When gamma-CuI (space group F-43m) is calculated with vdW-DF-cx, the volume is 27 A^3/atom. In experiments on it, the volume is 29.08 Å³/atom (diffraction). We ran PBE on HoMoBS (space group P6₃mc, hexagonal) and found that its volume is 16 A^3/atom. When Rb₂NaScCl₆ (space group Fm3̄m, cubic) is calculated with r2SCAN+rVV10, the volume is 27 A^3/atom. We ran r2SCAN+rVV10 on NiTcO₃ (space group R32, rhombohedral) and found that its volume is 10 A^3/atom. When Fr2Sr2BiAs (space group P21/m) is calculated with r2SCAN+rVV10, the volume is 42 A^3/atom. We ran r²SCAN on Cu3ZnO4(AsO4) (space group R3m) and found that its volume is 10 A^3/atom. When K₂Mg(CO₃)(HCO₃)₂·H₂O (space group P1, triclinic) is calculated with PBE0, the volume is 13 A^3/atom. We ran r2SCAN+U on Pr2NiCrO6 (space group P21/c) and found that its volume is 12 A^3/atom. When Rb₃IrO₂ (space group P4₂/mnm, tetragonal) is calculated with r²SCAN, the volume is 26 A^3/atom. We ran r²SCAN on CaBeSiO₄ (space group I4̄, tetragonal) and found that its volume is 11 A^3/atom. We ran r2SCAN+U on CaNiO₂Cl (space group Cmcm, orthorhombic) and found that its volume is 16 A^3/atom. When Pb₃BrF₅ (space group Pmn2₁, orthorhombic) is calculated with PBE, the volume is 20 A^3/atom.